DFT results

## SnO2 [P-3m1]
r2SCAN+D3(BJ) results
volume: 13.3 Å³ per atom
observed: SnO2 (P42/mnm): volume = 11.92 Å³/atom (diffraction)

## Ti3Ru2Cu [P4/mmm]
SG4 results
electronic DOS in a window of about ±0.2 eV centered on the Fermi energy: 0.712 states/eV per atom

## NbNi5Pd3 [Imm2]
r2SCAN results
net magnetic moment μ: 0.25 μ_B/atom

## CsRbSn2O3 [R-3m], under +3.6% shear between [1-100] and [0001]
HSE06 results
computed minimum direct band gap: 1.819 eV
directionally averaged hole effective mass (harmonic mean): 0.271 m_0
strain energy: 1.455 meV atom⁻¹
τ: 0.505 GPa

## Al2CuAgO4 [P-6m2]
PBEsol results
volume: 10.4 Å³ per atom

## tetragonal BaO2 [I4/mmm]
PET-OMat-S (machine-learned potential) results
volume: 17.3 Å³ per atom
observed: volume = 16.52 Å³/atom (diffraction)

## Sc2VAsO8 [Amm2], +1.5% (001) biaxial strain
HSE06 results
largest O–ligand distance in the first coordination shell: 1.766 Å
out-of-plane strain ε⊥ for the (001) orientation: -1.493 %

## Ni2Cu3Ag3Al2 [Pm]
r2SCAN+rVV10 results
net magnetic moment μ: 0.09 μ_B/atom

## HfTiS2Se2 [P2/m], in the unit cell of HfZrS2Se2
r2SCAN+D3(BJ) results
modulus of rigidity (Hill average): 21.65 GPa
Young's modulus (Voigt–Reuss–Hill average): 50.49 GPa
Poisson's ratio (Hill): 0.166

## YPd2Bi [Pm-3m]
PBEsol results
volume: 20.6 Å³ per atom

## Cd2WVN4 [P-6m2], in the unit cell of Cd2WMoN4
AM05 results
computed E_gap: 0.00 eV

## Lu4FeZn3 [P4/mmm]
PET-OMat-S (machine-learned potential) results
volume: 20.3 Å³ per atom